Computed values

| formula | symmetry | case | theory | remark | result | experimental value |
|---|---|---|---|---|---|---|
| MgK2SnS4 | No. 111 | on the lattice of MgAg2SnS4 | hybrid DFT (HSE06) | - | calculated minimum direct band gap 2.896 eV | - |
| Mg4S2SeTe | P-4m2 | - | hybrid DFT (HSE06) | - | calculated minimum direct band gap 2.728 eV; reciprocal of the direction-averaged inverse hole effective mass 0.631 m₀ | - |
| Mg3Sn3Se2Te4 | No. 12 | - | optB88-vdW | doubtful: the gap is so narrow that the bands may be crossed or inverted | calculated minimum direct band gap 0.605 eV | - |
| In3Al2BP6 | P3m1 | at 1.5 GPa | hybrid DFT (HSE06) | doubtful: the run may have ended in a false, metastable or unconverged electronic or spin state | calculated minimum direct band gap 0.560 eV | - |
| InS | Pnnm | - | r2SCAN50 | - | calculated minimum direct band gap 5.022 eV | smallest direct gap = 2.58 eV (orthorhombic, single crystal, 10 K, optical absorption) |
| Al4BP5 | No. 119 | - | hybrid DFT (HSE06) | - | calculated minimum direct band gap 1.783 eV; reciprocal of the direction-averaged inverse hole effective mass 0.365 m₀ | - |
| C2H4Sb4 | Cc | at 1.5 GPa | revM06 | - | calculated minimum direct band gap 2.340 eV | - |
| Mg6Zn3HgS2Te8 | No. 8 | +2% biaxial strain in the (100) plane | DFT (PBEsol) | - | calculated minimum direct band gap 0.651 eV | - |
| Zn3SbI3 | No. 6 | - | hybrid DFT (HSE06) | - | calculated minimum direct band gap 1.848 eV | - |
| Li2InAlS2TeSe | No. 1 | - | hybrid DFT (HSE06) | - | calculated minimum direct band gap 3.079 eV | - |
| CsRbNiH4 | No. 119 | on the lattice of CsRbPdH4 | mBJ | - | calculated minimum direct band gap 2.329 eV | - |
| COTe | No. 160 | -1% uniaxial strain along [11-20] | SCAN0 | - | calculated minimum direct band gap 4.999 eV | - |
| KAg2PO4 | I-42m | - | LC-ωPBE | - | calculated minimum direct band gap 9.165 eV | - |
| fluorite-type silica | - | - | PBEsol+D3(BJ) | - | calculated minimum direct band gap 1.877 eV | SiO2 (P42/mnm): optical gap = 8.75 eV (single crystal, 290 K, optical absorption threshold) |
| Tl2Al3P3S3 | Pmm2 | - | AM05 | - | calculated minimum direct band gap 0.649 eV | - |
| iodine pentafluoride | No. 36 | +1% biaxial strain in the (001) plane | DD-r2SCANH | - | calculated minimum direct band gap 9.667 eV | - |
| HfSnSe4 | P-3m1 | -1% biaxial strain in the (0001) plane | r2SCAN+rVV10 | - | calculated minimum direct band gap 1.298 eV | - |
| TiMnPtAl | No. 216 | - | DFT (PBEsol) | - | calculated minimum direct band gap 0.243 eV | - |
| ScSCl | No. 59 | - | r2SCAN+D3(BJ) | - | calculated minimum direct band gap 2.389 eV | - |
| HgB2GeO6 | R-3 | -2.25% biaxial strain in the (11-20) plane, other dimensions held | MS-PBEl | - | calculated minimum direct band gap 2.776 eV | - |
| lithium oxide | No. 136 | - | DFT (LDA) | - | calculated minimum direct band gap 3.540 eV | - |
| SiCl2F3I | Cmce | at 2 GPa | DSH | - | calculated minimum direct band gap 5.320 eV | - |
| Sr4OSe3 | No. 123 | - | hybrid DFT (HSE06) | - | calculated minimum direct band gap 2.632 eV | - |
| magnesium cyanamide | No. 166 | -1.5% biaxial strain in the (11-20) plane, other dimensions held | M06-SX | - | calculated minimum direct band gap 6.130 eV | - |